DFT results

r2SCAN meta-GGA gives ordered Mg<sub>0.5</sub>Hg<sub>0.5</sub>S (space group R3m, rhombohedral) (with the lattice vectors of MgCdS<sub>2</sub>) a mean distance to the nearest neighbour of 2.473 Å and a mean distance from the Hg site to its 4 nearest neighbours of 2.545 Å.

DFT-LDA predicts that ZrCoCuZn (space group F-43m, cubic) has a density of states within about 0.2 eV of the Fermi level of 0.908 states/eV per atom, a mean Fermi velocity of 3.094 10⁵ m/s and a largest spin moment on one atom of 0.000 μB.

DD-PBE0+SOC predicts that ordered Mg<sub>0.5</sub>Hg<sub>0.5</sub>Se (space group R3m, rhombohedral) has a calculated band gap of 0.94 eV.

HSE06 hybrid DFT gives Ca2H2BrI (space group P4mm) a calculated band gap of 4.62 eV.

r2SCAN+D3(BJ) predicts that ZrS2 (space group R-3m) has a volume of 22.9 Å³ per atom.

r2SCAN meta-GGA gives ordered CdSe<sub>0.2</sub>Te<sub>0.8</sub> (space group I-4, tetragonal) an electron effective mass of 0.09 electron masses.

HSE06 hybrid DFT predicts that RbIrSe<sub>2</sub> (space group R-3m, rhombohedral) has a volume of 24.0 Å³ per atom.

Experimentally, RuLaBa2O6 (P-1) has a volume of 15.59 Å³/atom (diffraction). HSE06 hybrid DFT predicts that RuLaBa2O6 (space group P-1) (remark: not the ground state) has a volume of 15.5 Å³ per atom.

DFT (PBEsol) predicts that LiRuF<sub>6</sub> (space group P312, trigonal) (remark: doubtful) has a hole mass (harmonic mean over directions) of 5.096 m_e.

r2SCAN-L gives VAl (space group Pmma) a density of states within about 0.2 eV of the Fermi level of 0.882 states/eV per atom, a mean Fermi velocity of 2.371 10⁵ m/s and an energy relative to the Cmmm structure of 27.24 meV/atom.

r2SCAN+D3(BJ) gives Ge<sub>2</sub>SnS<sub>2</sub>Se<sub>4</sub> (space group P3m1, trigonal) a formation energy of -0.29 eV per atom.

PBEsol+D3(BJ) gives Mg5S2SeTe2 (space group Cm) a formation energy of -1.12 eV per atom.

r2SCAN meta-GGA predicts that Ti2Nb2VFe (space group C2/m) has a density of states within about 0.4 eV of the Fermi level of 0.861 states/eV per atom, a highest zone-centre vibration of the computed cell of 359.3 cm⁻¹ and an energy of mixing from Ti2V3Fe and Ti2Nb3Fe in the R-3m structure of 27.28 meV/atom.

r2SCAN meta-GGA predicts that Cs<sub>2</sub>SrCaCl<sub>6</sub> (space group Fm-3m, cubic) has a formation energy of -2.61 eV per atom.

PET-MAD-S 1.6 (machine-learned potential) predicts that Ta<sub>2</sub>WRu<sub>3</sub> (space group Amm2, orthorhombic) has a lowest optical phonon at the zone centre (negative if imaginary) of 81.75 cm⁻¹.

r2SCAN meta-GGA gives ordered PtI<sub>0.5</sub>Br<sub>1.5</sub> (space group P1, triclinic) (-2% (001) biaxial strain) a calculated band gap of 1.44 eV.

DFT-LDA gives CsBiSTe (space group R3m) an electron effective mass of 0.15 electron masses.

PET-MAD-S 1.6+D3(BJ) (machine-learned potential) predicts that InAlSSe (space group Pm) (remark: without LO-TO splitting) has a highest zone-center phonon of 434 cm⁻¹.

r2SCAN meta-GGA gives ordered Sn<sub>0.125</sub>Si<sub>0.875</sub> (space group P3m1, trigonal) (+3.6% (0001) biaxial strain) a lattice constant a of 4.067 Å, a lattice constant c of 12.92 Å, a density of 2.830 g/cm³, a mean distance to the nearest neighbour of 2.409 Å, a shortest distance from Sn to its first shell of neighbours of 2.543 Å and a longest distance from Sn to its first shell of neighbours of 2.611 Å.

DFT (PBEsol) predicts that BeAu2I3Br (space group Cm) (remark: without LO-TO splitting) has a highest zone-center phonon of 559 cm⁻¹.

Experimentally, Ca3N2 (α, anti-bixbyite, Ia-3) has a band gap of 1.55 eV. DFT-LDA predicts that Ca<sub>3</sub>N<sub>2</sub> (tricalcium dinitride) (space group P-3m1, trigonal) has a calculated band gap of 1.77 eV.

r2SCAN meta-GGA predicts that Rb<sub>5</sub>CuO<sub>2</sub>Te (space group P4/mmm, tetragonal) (remark: doubtful) has a hole mass (harmonic mean over directions) of 2.956 m_e.

PET-OMat-S (machine-learned potential) gives TaV<sub>2</sub>W<sub>3</sub>C<sub>3</sub> (space group P3m1, trigonal) (remark: without LO-TO splitting) a highest zone-center phonon of 657 cm⁻¹.

DFT (PBEsol) predicts that Ru<sub>2</sub>CuNi (space group P4mm, tetragonal) has a resistivity times mean free path, ρλ (mean over directions) of 5.763 10⁻¹⁶ Ω m², a resistivity times mean free path, ρλ (in the basal plane) of 4.916 10⁻¹⁶ Ω m², a resistivity times mean free path, ρλ (along c) of 8.794 10⁻¹⁶ Ω m², a Poisson's ratio (Hill average) of 0.280, a longitudinal speed of sound in a polycrystal of 6.181 km/s and a transverse speed of sound in a polycrystal of 3.418 km/s.

r2SCAN meta-GGA predicts that VRu (space group P4/mmm, tetragonal) has a density of states within about 0.2 eV of the Fermi level of 1.538 states/eV per atom and a mean Fermi velocity of 3.156 10⁵ m/s.

WC gives InTe (space group Fm-3m) (-3% uniaxial strain along [111], other dimensions held) a density of states within about 0.2 eV of the Fermi level of 0.465 states/eV per atom and a mean Fermi velocity of 9.990 10⁵ m/s.

HISS gives Ta<sub>3</sub>ZrVN<sub>5</sub> (space group P3m1, trigonal) a volume of 10.4 Å³ per atom.

GAM predicts that NbTiGe<sub>2</sub> (space group P2/m, monoclinic) has a volume of 15.9 Å³ per atom.

EAM (force field) gives CuAl<sub>4</sub> (space group R-3m, rhombohedral) a lowest optical phonon at the zone centre (negative if imaginary) of 72.28 cm⁻¹.

HSE06 hybrid DFT predicts that SrAu<sub>3</sub>Ga<sub>2</sub> (space group P6/mmm, hexagonal) has a formation energy of -0.48 eV per atom.

r2SCAN meta-GGA gives ordered PtSi<sub>0.75</sub>Ge<sub>0.25</sub> (space group Pm, monoclinic) (-3% [001] uniaxial strain) a volume of 15.3 Å³ per atom.

r2SCAN+rVV10 gives CoPSe (cobalt phosphoselenide) (space group Pmn2<sub>1</sub>, orthorhombic) a formation energy of -0.49 eV per atom.